At the r²SCAN level, CaP2O6 (calcium metaphosphate) (P41212) (no spin) shows a theoretical Eg (direct) of 6.40 eV.

At the r2SCAN+rVV10 level, SrNb2WSe6 (P-6) shows a theoretical Eg (direct) of 1.33 eV.

In the lab, ThOS (P4/nmm) shows a band gap of 2.22 eV (single crystal, single-crystal optical absorption) and a density of 8.78 g/cm³ (PbFCl type, X-ray density). According to HSE06, ThOS (thorium oxysulfide) (P4/nmm) has a theoretical Eg (direct) of 2.00 eV, a D_calc of 8.80 g cm⁻³ and an E_compound − E_competing phases of -107 meV/atom.

According to HSE06, AgCdBr3 (R3c) has a theoretical Eg (direct) of 2.20 eV, a D_calc of 5.42 g cm⁻³ and an E_compound − E_competing phases of 49 meV/atom.

At the HSE06 level, TaSeCl3 (Cmce) shows a theoretical Eg (direct) of 1.20 eV.

According to HSE06, calcite calcium carbonate (R-3c) has a theoretical Eg (direct) of 7.32 eV.

According to HSE06, YI3 (yttrium(III) iodide) (R-3) has a theoretical Eg (direct) of 3.93 eV and a theoretical band gap with SOC of 3.34 eV.

At the HSE06 level, AgGeI3 (P6322) shows a theoretical Eg (direct) of 2.18 eV.

As measured, Li3N (P6/mmm) has a density of 1.27 g/cm³. According to HSE06, alpha-lithium nitride has a theoretical Eg (direct) of 2.27 eV, a D_calc of 1.35 g cm⁻³ and an E_compound − E_competing phases of -265 meV/atom.

At the HSE06 level, Y2CF2 (P-3m1) shows a theoretical Eg (direct) of 2.15 eV.

According to HSE06, CsSrBiCl6 (P312) has a theoretical Eg (direct) of 5.12 eV.

According to r²SCAN, RbCaCl3 (R-3c) has a theoretical Eg (direct) of 6.01 eV.